Calculated properties

1. HfThSi₂O₈ (I4̄m2): MS1 cell volume per atom 12.1 Å³ per atom
2. NaLi₅H₄At₂ (C222): r2SCAN calculated min. direct gap 3.726 eV
3. Al4AsP3 (P3m1): PET-OMAD-S (machine-learned potential) cell volume per atom 21.1 Å³ per atom
4. KRbPdO₂ (C2/m): MACE-MPA-0 (machine-learned potential) (remark: without LO-TO splitting) top zone-centre optical mode 427 cm⁻¹
5. TiHfS₄ (P6̄m2): r²SCAN+rVV10 (remark: doubtful: it includes the strain energy of another functional's geometry) enthalpy of formation -1.50 eV/atom
6. HgCd₄STe₄ (R3m): r2SCAN enthalpy of formation -0.51 eV/atom
7. MgSn2WO6 (R3): PET-OMat-S (machine-learned potential) (remark: doubtful) lowest zone-centre optic mode frequency (negative when imaginary) 27.43 cm⁻¹
8. Ca3GeO (Imma), +2.25% biaxial strain in the (001) plane: HSE06 longest O–X distance (X = first-shell neighbor) 2.421 Å, ε_zz (z normal to the (001) plane) -0.909 %
9. ReAgF₆ (R3̄): PBEsol (remark: doubtful) cell volume per atom 16.0 Å³ per atom
10. Al₅N₂P₂Sb (R3m), +0.75% strain applied along the [112̄0] axis: HSE06 calculated band gap 0.00 eV
11. CaPtLi₂ (P4/mmm), at the lattice parameters of CaPtAu₂: r²SCAN+SOC (remark: doubtful) average v_F 5.104 10⁵ m/s
12. Pt₂Cu₂AsPS₄ (Cm), under 12 GPa pressure: r2SCAN (remark: without LO-TO splitting) top zone-centre optical mode 484 cm⁻¹
13. Mg₂Zn₃Se₄Te (Imm2), under 2 GPa pressure: PBEsol lowest zone-centre optic mode frequency (negative when imaginary) 37.59 cm⁻¹, average ε_∞ 6.493, n_avg (long-wavelength limit, mean over directions) 2.548
14. Co4Al3Sn (P4/mmm): MACE-MPA-0 (machine-learned potential) cell volume per atom 12.4 Å³ per atom
15. Sc₂Co₃Al (R3̄m): r2SCAN enthalpy of formation -0.30 eV/atom
16. orthorhombic osmium diboride, +2% biaxial strain parallel to (001), zero out-of-plane strain: PBEsol e-ph coupling constant 0.539, mean free path of electrons at 300 K 5.435 nm [observed: unstrained OsB2 (Pmmn): electron–phonon coupling constant 0.5 (by McMillan's formula, inverted McMillan formula)]
17. BeZn₃S₂TeSe (Amm2): r2SCAN m_e* 0.21 m0
18. Au₂InO₄ (I4₁/a), at the lattice parameters of Cu₂InO₄: SevenNet-0 (machine-learned potential) (remark: without LO-TO splitting) top zone-centre optical mode 659 cm⁻¹
19. Nb₂Si₃C₅ (P3m1): MACE-MPA-0 (machine-learned potential) cell volume per atom 12.2 Å³ per atom
20. TiNbB₄ (Pmmm), m/n superlattice, m = 1, n = 1: LDA D(E) averaged from about 0.4 eV below to about 0.4 eV above E_F 0.256 states/eV per atom
21. CdGeAs₂ (cadmium germanium arsenide) (I4̄2d), at the lattice parameters of ZnGeAs₂: GW (G₀W₀@r²SCAN) calculated band gap 1.36 eV [observed: unstrained CdGeAs2 (I-42d): band gap 0.53 eV (0 K)]
22. 1T-silicon ditelluride, +2% strain applied along the [112̄0] axis: r²SCAN+D3(BJ) average strain perpendicular to the loading direction -0.768 %
23. rocksalt indium monotelluride: PET-OMAD-S (machine-learned potential) cell volume per atom 29.0 Å³ per atom [observed: volume 29.22 Å³/atom (diffraction)]
24. In₂AlBP₄ (Amm2): PBEsol enthalpy of formation -0.12 eV/atom
25. W₇Ru (C2/m): HSE06 calculated band gap 0.00 eV
26. Cd₃S₂Se (Immm): r²SCAN-L enthalpy of formation -0.68 eV/atom
27. TiGaSi (Cmcm), +1.6% strain applied along the [010] axis: CHGNet 0.3.0 (machine-learned potential) cell volume per atom 15.4 Å³ per atom
28. YPtP (P6̄m2): r²SCAN+SOC enthalpy of formation -1.52 eV/atom
29. CsPbI₃ (cesium lead triiodide) (I4/mcm): LDA cell volume per atom 44.6 Å³ per atom [observed: CsPbI3 (Pnma): volume 44.39 Å³/atom (293 K, diffraction)]
30. VAu₃ (P4/nmm): r2SCAN D(E) averaged from about 0.2 eV below to about 0.2 eV above E_F 0.680 states/eV per atom
31. Al₄TiSnO₁₀ (Amm2): MACE-MPA-0 (machine-learned potential) (remark: without LO-TO splitting) top zone-centre optical mode 826 cm⁻¹
32. GaAlN2 (P3m1), at 3 GPa: PBEsol directional harmonic mean hole mass ⟨1/m_h*⟩⁻¹ 0.696 m0